DFT (r2SCAN) run on rhombohedral Sr7CaIr2O12 in #155 finished: mean atomic volume = 14.6 Å³ per atom
derived from Boltzmann transport at a constant relaxation time (r2SCAN's bands fitted to HSE06's, with spin-orbit coupling), and from Boltzmann transport with scattering in proportion to the density of states (r2SCAN's bands fitted to HSE06's, with spin-orbit coupling) run on cubic AuAt in #216 finished: undoped Seebeck coefficient at room temperature on which both scattering models agree = -4 μV/K
r2SCAN+rVV10 run on triclinic W3O5(PO4)2 in #2 (remark: the magnetic order is undecided) finished: maximum magnetic moment on an individual atom = 0.27 Bohr magnetons, saturation magnetisation μ_0M_s = 0.06 T, absolute value of the spin polarization at EF = 40 %, energy change from FM to the most stable non-FM ordering = 1 meV per magnetic atom
r2SCAN+rVV10 run on Ga2TeSe2 in Cc finished: mean atomic volume = 27.0 Å³ per atom [measured: Ga2TeSe2 (I41md): volume 28.26 Å³/atom (diffraction)]
DFT (r2SCAN) run on hexagonal Lu5Ir3 in #193 finished: net magnetic moment μ = 0.00 Bohr magnetons per atom
r2SCAN+U run on BaNiO2 in Cmcm finished: E_f = -2.01 eV per atom
DFT (r2SCAN) run on tetragonal Zr2N (221) surface in #136 finished: surface energy per unit area = 2.23 J/m²
G0W0@r2SCAN run on orthorhombic V2O5 in #40 finished: G0W0 Fermi surface complexity factor for electrons = 1, G0W0 electron effective mass along the lightest direction = 1.13 m_e, G₀W₀ conduction-band effective mass in the heavy-mass direction = 1.14 m_e, assured n-type complexity factor calculated with G0W0 = 1, assured electron density-of-states effective mass (G0W0) = 1.10 m_e
hybrid DFT (HSE06) run on Li2Sn2Te3 in R-3m finished: calculated direct gap Eg^dir = 0.70 eV
DFT (r2SCAN) run on orthorhombic GaO in #44 finished: shear modulus μ = 44 GPa, Young's modulus (Y) = 110 GPa
r2SCAN+rVV10 run on NaSrCu2Sb2 in P-3m1 finished: bulk modulus K = 43 GPa
phonons alone in r2SCAN, at 300 K run on L12 LuGa3 finished: electronic mean free path ℓ at room temperature calculated with r²SCAN = 8.2 nm
Meep, on r2SCAN run on tetragonal Ta9WRe3Ru2 in #107 finished: wire-grid polarizer extinction ratio at 248 nm = 36.0 dB, wire-grid transmittance T at λ = 248 nm = 47 %
r2SCAN, with independent particles run on orthorhombic W5Mo4Re3C12 in #38, gap: HSE06, wavelength: 365, period: 100, width: 30, height: 135 finished: n (film, λ = 365 nm) = 4.02, 365 nm k value of the film = 2.47
r2SCAN+U run on K2MnV2O7 in P-421m finished: net magnetic moment μ = 0.00 Bohr magnetons per atom
DFT (r2SCAN) run on Rh2O3(II)-type In2O3 finished: D_calc = 7.47 g/cm³, energy above the convex hull of competing phases = 39 meV atom⁻¹, cohesion energy = 4.48 eV per atom [measured: In2O3 (Ia-3): cohesive energy 4.46 eV per atom (heats of formation); In2O3 (bixbyite, Ia-3): density 7.17 g/cm³ (theoretical (X-ray) density)]
r2SCAN+rVV10 run on rhombohedral MgZnTe2 in #160 finished: mean atomic volume = 30.7 Å³ per atom
r2SCAN+rVV10 run on tetragonal CdScTe (001) surface in #129 finished: surface energy per unit area = 0.47 J/m²
DFT (PBEsol) run on hexagonal Ti3S4 in #176 finished: bulk modulus K = 83 GPa
DFT (r2SCAN) run on cubic Sn4GeSi3 in #215 finished: D_calc = 4.75 g/cm³, energy above the convex hull of competing phases = 120 meV atom⁻¹, cohesion energy = 3.75 eV per atom
r2SCAN+rVV10 run on chalcopyrite MgSiN2 in I-42d, temperature: 300, grain: 20 finished: maximum directional lattice thermal conductivity at room temperature from the Boltzmann transport equation with r2SCAN = 67.19 W m-1 K-1, average lattice thermal conductivity κL at room temperature without isotope scattering (Boltzmann transport equation, r2SCAN) = 69.11 W m-1 K-1, r2SCAN BTE 4ph share of heat-carrying phonon scattering at room temperature = 2.0 %, Λ50 at room temperature (phonon BTE, r2SCAN) = 125.6 nm, aa component of the lattice thermal conductivity tensor at room temperature (BTE with r2SCAN force constants) = 67.19 W m-1 K-1, b-axis lattice thermal conductivity at room temperature from the Boltzmann transport equation with r2SCAN = 67.19 W m-1 K-1 [measured: MgSiN2 (Pna21): thermal conductivity 23 W/(m K) (ceramic, 300 K)]
r2SCAN+rVV10 run on trigonal Sr9Y2O12 in #164 finished: shear modulus μ = 59 GPa, Young's modulus (Y) = 149 GPa
AMSET without the carriers' screening of phonons (r2SCAN's bands fitted to HSE06's, with spin-orbit coupling) run on BaCaSn in Pnma, temperature: 600, bands: hse06, carriers: electrons, doping: 19 finished: μn at 600 K from AMSET = 53 cm2/V·s, AMSET-calculated n-type mobility at 600 K along the axis with the second-highest mobility = 27 cm2/V·s, relative contribution of polar optical phonons to electron scattering in the pure crystal at 600 K = 96 %, polar optical phonon scattering rate of electrons in the pure crystal at 600 K = 97.9 per ps, AMSET carrier mobility at an n-type doping level of 10¹⁹ cm⁻³ and T = 600 K = 48 cm2/V·s, electron conductivity σn at 600 K (10¹⁹ electrons/cm³, AMSET) = 77 S/cm
DFT (r2SCAN) run on orthorhombic HfTiAl5Si (100) surface in #25 finished: surface energy per unit area = 1.83 J/m²